Q: What does GGA-PBEsol give for SnGeSi2O8 (#71)?
A: The unit cell dimension a is 5.751 Å, the lattice parameter b is 6.152 Å and the length of lattice vector c is 6.313 Å.

Q: What does r2SCAN+rVV10 give for the (101) surface of ThCr2Si2-type BaRh2As2 (film 7.7 angstroms in thickness) (remark: doubtful)?
A: The vacuum work function is 3.84 eV.

Task: estimate the HSE06@PBE result for Mo4S3TeSe4 (#6).
Answer: calculated electronic band gap 1.19 eV

Task: estimate the GGA-PBE result for TaNbN2 (#187).
Answer: DOS within ~0.4 eV of E_F 0.192 states/eV per atom

Q: What does GGA-PBE give for a (001)-oriented film of TiO2 (approximately 9 Å thick, with Se on the outermost O sites)?
A: The DOS within ~0.2 eV of E_F is 0.429 states/eV per atom, the spin polarization near the Fermi level is 59.14 % and the max. atomic spin moment m_s is 0.340 μ_B.

Q: What does SCAN give for AuCuSn2 (P3m1) (remark: doubtful: it includes the strain energy of another functional's geometry)?
A: The formation energy per atom is -0.16 eV/atom.

Task: estimate the GGA-PBEsol result for the (001) surface of SnS2 (#227) (film 5.2 angstroms in thickness).
Answer: average nearest-neighbor distance 2.476 Å, z_max − z_min of the slab's atomic positions 2.937 Å and minimum nearest-neighbour distance 2.460 Å

Task: estimate the r²SCAN result for the (110) surface of MgTe (#216) (film 11.5 angstroms in thickness).
Answer: electron affinity (EA) 3.17 eV

Task: estimate the GGA-PBE result for a (010) film of TiAl2 (about 12 Å thick).
Answer: vacuum work function 4.25 eV

Q: What does PBE0@PBE give for InAlO3 (#12)?
A: The calculated largest spacing between adjacent energy levels near the Fermi level is 5.003 eV and the calculated occupied-unoccupied gap is 5.003 eV.

Q: What does GGA-PBE give for the (100) surface of InGaAl2N4 (#82) (film 4.6 angstroms in thickness)?
A: The calculated direct band gap is 0.552 eV.

Task: estimate the MACE-MPA-0 (machine-learned potential) result for neutral interstitial hydrogen (H(i)) in Ga3AlGeO8 (#8) (26-atom supercell, elemental reference states).
Answer: ΔE_f -0.07 eV

When GaN (P63mc) is measured, the volume is 11.52 Å³/atom (diffraction).
Task: estimate the GGA-PBEsol result for wurtzite GaN.
Answer: volume per atom 11.4 Å3/atom

Task: estimate the MACE-MPA-0 (machine-learned potential) result for the (111) surface of AuCu3-type MgPd3 (film 4.5 angstroms in thickness).
Answer: surface formation energy 1.15 J/m²

Experimentally, ZnS (zincblende, F-43m) has an electron affinity of 3.9 eV.
Task: estimate the GGA-PBE result for the (10-10) surface of 6H-ZnS (film 11.1 angstroms in thickness).
Answer: electron affinity (EA) 4.20 eV

Task: estimate the PBE0@PBE result for the (110) surface of Li3Cl2I (#139) (film 5.5 angstroms in thickness).
Answer: electron affinity (EA) 1.06 eV

Task: estimate the AM05 result for VHfZrNbO8 (#82).
Answer: magnetization M 0.17 μ_B/atom

Task: estimate the RPBE+U result for In substituting for Mn in CdMnS2 (R3m) (14.3% In).
Answer: net spin magnetic moment per cell 29.07 μ_B and max. atomic spin moment m_s 4.512 μ_B

Task: estimate the GGA-PBE result for a neutral tin monovacancy (V(Sn)) in SnSiO4 (#141) (36-atom supercell) (remark: doubtful: the moment doesn't fit the electron count, so bands are partly filled on this k-mesh).
Answer: calculated largest spacing between adjacent energy levels near the Fermi level 1.966 eV and calculated occupied-unoccupied gap 0.000 eV

Task: estimate the LDA result for the (11-20) surface of LiPt (#187) (film 4.1 angstroms in thickness).
Answer: vacuum work function 4.02 eV

Q: What does GGA-PBEsol give for a neutral Ca vacancy in rock-salt CaS (Fm-3m) (32-atom cell) (remark: doubtful: the moment doesn't fit the electron count, so bands are partly filled on this k-mesh)?
A: The net spin magnetic moment per cell is 1.178 μ_B and the max. atomic spin moment m_s is 0.072 μ_B.

As measured, TlI (Cmcm) has an electron affinity of 3 eV.
Task: estimate the rev-vdW-DF2 result for a 2D sheet of yellow TlI (number of layers: 3).
Answer: electron affinity (EA) 3.10 eV

In experiments on bulk HgSe (F-43m), the band gap is 0.0 eV (zero-gap material).
Task: estimate the PBE+D3(BJ) result for the (110) surface of zinc blende HgSe (film 11.1 angstroms in thickness).
Answer: calculated direct band gap 0.312 eV

Task: estimate the GGA-PBEsol result for the (001) surface of C54-TiSi2 (film 6.4 angstroms in thickness).
Answer: DOS within ~0.2 eV of E_F 0.879 states/eV per atom

Task: estimate the revPBE result for the (100) surface of CdZn2S2Se (#44) (film 4.0 angstroms in thickness).
Answer: electron affinity (EA) 2.88 eV

Q: What does HSE06@PBE give for a carbon-on-germanium substitution (C(Ge)) in GeSi3 (#160) (+1.5% biaxial strain in the (0001) plane (cubic {111}), 1 in 7 substituted)?
A: The calculated largest spacing between adjacent energy levels near the Fermi level is 0.860 eV and the calculated occupied-unoccupied gap is 0.860 eV.

Q: What does LDA give for CoNiSi4 (#166)?
A: The calculated electronic band gap is 0.00 eV.

Task: estimate the HSE06@PBE result for a neutral silicon monovacancy (V(Si)) in GeSiO4 (#4) (24-atom supercell) (remark: doubtful).
Answer: calculated largest spacing between adjacent energy levels near the Fermi level 2.415 eV

Q: What does PBE+D3(BJ) give for a 2D sheet of InGaSeTe (#160) (number of layers: 2)?
A: The average nearest-neighbor distance is 2.647 Å, the thickness between the outermost atoms is 13.50 Å and the mean interlayer distance is 8.299 Å.

Q: What does r²SCAN give for the (100) surface of Y2BiO2 (#139) (film 9.7 angstroms in thickness)?
A: The vacuum work function is 2.88 eV.

Q: What does GGA-PBEsol give for the (11-20) surface of WMoC (#156) (film 6.1 angstroms in thickness)?
A: The vacuum work function is 4.30 eV.

Task: estimate the HSE03 result for a sheet of Nb2SSe3 (remark: doubtful: this k-mesh is coarse for a metal).
Answer: vacuum work function 5.70 eV